Computed values

[HSE06] CrFTe2 (R-3m): computed VBM–CBM gap = 0.00 eV
[r2SCAN] Cu2Se3Si (Cc), (010) plane strained biaxially by -1.6%: computed E_g (direct) = 0.807 eV
[HSE06] CCaRu (P4/nmm): volume per atom = 19.1 Å³ per atom
[PBEsol] SrBaHfVO6 (F-43m), spins alternating (001) planes: magnetic moment = 0.00 Bohr magnetons per atom
[r2SCAN+D3(BJ)] GaSe2Ta2 (R-3m): density of states within about 0.2 eV of the Fermi energy = 0.427 states/eV per atom
[HSE06] Al2LaMgPt2 (P-3m1) (remark: without LO-TO splitting): highest Γ-point phonon frequency = 334 cm⁻¹
[HSE06] Cd3Hg2S4Se (I-4m2), in the Hg2Mg3S4Se lattice: computed E_g (direct) = 1.381 eV
[r2SCAN] Ag3AlGa2S6 (P31c): harmonic mean of the directional hole effective masses = 0.608 m_0
[HSE06+D3] C2HgN2 (I-42d), under an applied pressure of 2 GPa: volume per atom = 18.4 Å³ per atom [measured: C2HgN2 (I-42d) at ambient pressure: volume = 20.64 Å³/atom (diffraction)]
[MACE-MPA-0 (machine-learned potential)] FeNi6Rh (Fmmm): VRH shear modulus G = 91.24 GPa, Young's modulus E in the Hill approximation = 238.6 GPa, Poisson's ratio (Voigt–Reuss–Hill average) = 0.307, longitudinal acoustic velocity (polycrystalline average) = 5.978 km/s, polycrystalline transverse sound velocity = 3.153 km/s, Debye temperature from elastic constants = 464.2 K
[PBEsol] AuSn2Sb3 (Cm), Cm order: ΔH_f = 0.04 eV atom⁻¹
[LAK] K2NiF4-type Ba2O4Zr: median optical transition energy = 8.755 eV